According to PBEsol, SrBaRhO4 (I4mm) (remark: doubtful) has a total magnetic moment per atom of 0.12 μ_B/atom.
At the r2SCAN level, HfSiC2 (P63mc, hexagonal) shows a mean atomic volume of 13.2 Å3/atom.
At the PBEsol level, Ga2AlN3 (P3m1, trigonal) shows a theoretical band gap of 2.34 eV. Experimentally, Ga2AlN3 (alloy, P63mc) has a band gap of 4.09 eV (film, photoluminescence peak).
At the r2SCAN level, InSbSe3 (R3m, rhombohedral) shows a hole conductivity effective mass (directional harmonic mean) of 0.410 m_e.
According to PBE, HfSn3S8 (R-3m) has a density ρ of 4.494 g/cm3, a mean nearest-neighbor separation of 2.588 Å, a lattice parameter along the a axis of 7.471 Å, a lattice constant c of 18.14 Å and an average distance from the Hf site to its 6 nearest neighbors of 2.582 Å.
At the r2SCAN level, CsLiCoF4 (P4/mmm) (remark: not the ground state) shows a theoretical band gap of 0.00 eV.
According to LDA, Sn2Si3C4Ge (R3m, rhombohedral) (+0.5% biaxial strain in the (0001) plane) has a mean atomic volume of 14.0 Å3/atom.
At the PET-MAD-S 1.6 (machine-learned potential) level, Ag2NiSn (F-43m, cubic) (-1% uniaxial strain along [001]) shows a strain-induced change in total energy of 0.007 meV per atom and a uniaxial stress (tension positive) of -0.006 GPa.
At the LDA level, a sheet of MoS2 shows a valence band maximum below the vacuum level of 6.17 eV.
According to CHGNet 0.3.0+D3(BJ) (machine-learned potential), V2O5 (Cmcm, orthorhombic) has a mean atomic volume of 13.9 Å3/atom. When V2O5 (Pmmn) is measured, the volume is 12.65 Å³/atom (diffraction).
According to r2SCAN, Hf3InN4 (Pm-3m, cubic) has a formation energy of -1.26 eV atom⁻¹.
According to PBE+U, delafossite YCuO2 (R-3m, rhombohedral) (+0.5% uniaxial strain along [0001]) has a theoretical band gap of 3.13 eV. Measurements on unstrained YCuO2 (phase not stated) find an optical gap of 3.5 eV.
According to PBE0, BaTi2O5 (C2, monoclinic) (-3.6% biaxial strain in the (100) plane, other dimensions held) has a theoretical band gap of 4.19 eV. In the lab, BaTi2O5 (C2) shows an optical gap of 3.4 eV (roughly, at an unstated temperature, from the optical absorption edge, on a single crystal).
According to PBEsol, Ta2Al3C4 (P63/mmc, hexagonal) (+1% biaxial strain in the (11-20) plane) has a D(E) averaged from about 0.4 eV below to about 0.4 eV above EF of 0.144 states/eV per atom, a strain-induced change in total energy of 2.829 meV per atom and a mean in-plane normal stress in the tension-positive convention of 4.167 GPa.
At the PET-OMat-S+D3(BJ) (machine-learned potential) level, Ta3NbSe16I2 (F222, orthorhombic) (+1% uniaxial strain along [001]) shows a strain-induced change in total energy of 0.431 meV per atom and a uniaxial stress (tension positive) of 0.542 GPa.
According to rev-vdW-DF2, PbSnO2 (P4mm) (+1.5% uniaxial strain along [110]) has a strain-induced change in total energy of 1.668 meV per atom and a uniaxial stress (tension positive) of 1.996 GPa.
According to r2SCAN, MnNi3Ge2O8 (Pmc21, orthorhombic) has a total magnetic moment per atom of 0.00 μ_B/atom.
According to r2SCAN, VTaO4 (Cmmm, orthorhombic) (+1% biaxial strain in the (100) plane) has a total magnetic moment per atom of 0.33 μ_B/atom.
According to PET-OMat-S (machine-learned potential), In4N2PSb (Cm, monoclinic) has a Debye temperature ΘD from the average sound velocity of 235.3 K.
At the PBE0 level, Cs2SrV4O12 (P4/mmm, tetragonal) shows a theoretical band gap of 4.88 eV.
At the LDA level, K2VCS (P-6m2) shows a total magnetic moment per atom of 0.28 μ_B/atom.
According to PET-OMat-S (machine-learned potential), KNb4O5F (P4/mmm) (+1.8% shear strain between [100] and [001]) has a strain-induced change in total energy of 0.725 meV per atom and a shear stress component of 0.983 GPa.
At the r2SCAN level, In4Al2B2Sb3As5 (Pm) shows a density ρ of 5.263 g/cm3, a mean nearest-neighbor separation of 2.381 Å, a lattice parameter along the a axis of 7.239 Å, a unit cell dimension b of 8.237 Å, a lattice constant c of 7.243 Å and a lattice parameter β (conventional cell) of 111.4 degrees.
At the PBEsol level, TaMoN2 (P-6m2, hexagonal) shows a D(E) averaged from about 0.2 eV below to about 0.2 eV above EF of 0.438 states/eV per atom and a Fermi-surface average of vF of 4.916 10⁵ m/s.